Heusler Pd₂HfIn by PET-MAD (a learned potential that was trained on r2SCAN), at its own relaxed structure and not DFT's -> volume 17.5 Å^3/atom
Pd₂ZrGa in Fm3̄m, cubic by PBE -> volume 16.8 Å^3/atom
α-Cr by PBE+D3 -> volume 11.4 Å^3/atom; vs expt.: volume 11.99 Å³/atom (diffraction)
B2 ScPt in Pm3̄m, cubic by PBE -> volume 18.0 Å^3/atom; vs expt.: volume 17.45 Å³/atom (diffraction)
LaV₂Al₂₀ in Fd3̄m, cubic by AM05 -> volume 16.5 Å^3/atom; vs expt.: volume 16.99 Å³/atom (diffraction)
Ni2B in I4/mcm by vdW-DF-cx -> volume 8.6 Å^3/atom; vs expt.: volume 8.82 Å³/atom (diffraction)
Pb₃BiV₃O₁₂ in Cc, monoclinic by BEEF-vdW -> volume 17.8 Å^3/atom
GdPdBi in F4̄3m, cubic by revPBE -> volume 26.5 Å^3/atom
ReB₄ in P6₃/mmc, hexagonal by PBEsol, at 300 K with vibrations, on the crystal relaxed again in that -> volume 8.0 Å^3/atom
CsBi₄Te₆ in C2/m, monoclinic by HSE06+D3 -> volume 34.8 Å^3/atom; vs expt.: volume 36.49 Å³/atom (293 K, diffraction)
marcasite-type RuSb₂ by BEEF-vdW -> volume 22.2 Å^3/atom; vs expt.: volume 21.05 Å³/atom (diffraction)
rutile CrO₂ by revPBE -> volume 9.8 Å^3/atom; vs expt.: volume 9.50 Å³/atom (diffraction)
cubic BaSnO3 in Pm-3m by PBE0 -> volume 14.0 Å^3/atom; vs expt.: volume 13.87 Å³/atom (diffraction)
CsYCdSe₃ in Cmcm, orthorhombic by r2SCAN -> volume 32.1 Å^3/atom; vs expt.: volume 30.91 Å³/atom (153 K, diffraction)
BaLa₂In₂S₇ in Pbam, orthorhombic by HSE06 -> volume 24.7 Å^3/atom
B1 RbF by optB86b-vdW -> volume 22.4 Å^3/atom; vs expt.: volume 22.43 Å³/atom (diffraction)
MnPd in Pm3̄m, cubic by PET-OMat (a learned potential that was trained on PBE), at its own relaxed structure and not DFT's (remark: in space group P4/mmm) -> volume 15.2 Å^3/atom; vs expt.: volume 15.63 Å³/atom (diffraction)
rock-salt PbTe in Fm-3m by vdW-DF2 -> volume 39.2 Å^3/atom; vs expt.: volume 33.61 Å³/atom (298 K, diffraction)
Ta₂AlC MAX phase in P6₃/mmc, hexagonal by rev-vdW-DF2 -> volume 14.3 Å^3/atom
alpha-Na₂MoO₄ by r2SCAN+rVV10 -> volume 13.1 Å^3/atom; vs expt.: volume 13.50 Å³/atom (298 K, diffraction)
BaSnS₂ in P2₁/c, monoclinic by HSE06 -> volume 29.6 Å^3/atom; vs expt.: volume 28.57 Å³/atom (diffraction)
Pb₃Bi₂S₆ in Cmcm, orthorhombic by PBE+D3 -> volume 25.6 Å^3/atom; vs expt.: volume 25.89 Å³/atom (diffraction)
thenardite (Na₂SO₄) in Fddd, orthorhombic by PBEsol -> volume 12.7 Å^3/atom; vs expt.: volume 12.67 Å³/atom (diffraction)
YbAgGe in P6̄2m, hexagonal by optB88-vdW -> volume 20.9 Å^3/atom; vs expt.: volume 19.81 Å³/atom (diffraction)
rocksalt BaSe in Fm3̄m, cubic by r2SCAN+D4 -> volume 36.4 Å^3/atom; vs expt.: volume 35.94 Å³/atom (diffraction)
A-type Pr2O3 in P-3m1 by revPBE -> volume 16.6 Å^3/atom; vs expt.: Pr2O3 (P321): volume 15.40 Å³/atom (diffraction)
CrB in Cmcm, orthorhombic by HSE06+D3 -> volume 8.1 Å^3/atom; vs expt.: volume 8.55 Å³/atom (diffraction)
trigonal Te in P3121 by PBE0 -> volume 37.4 Å^3/atom; vs expt.: volume 33.94 Å³/atom (diffraction)
fluorite-type LuH2 in Fm-3m by BEEF-vdW -> volume 10.7 Å^3/atom; vs expt.: volume 10.62 Å³/atom (diffraction)
rutile SnO₂ in P4₂/mnm, tetragonal by rVV10 -> volume 12.7 Å^3/atom; vs expt.: volume 11.91 Å³/atom (diffraction)
CuHg(SeO₃)₂ in P2₁/c, monoclinic by rev-vdW-DF2 -> volume 14.8 Å^3/atom; vs expt.: volume 14.51 Å³/atom (293 K, diffraction)
Fe₂Mo₃O₈ in P6₃mc, hexagonal by PBE+U -> volume 12.5 Å^3/atom; vs expt.: volume 11.16 Å³/atom (diffraction)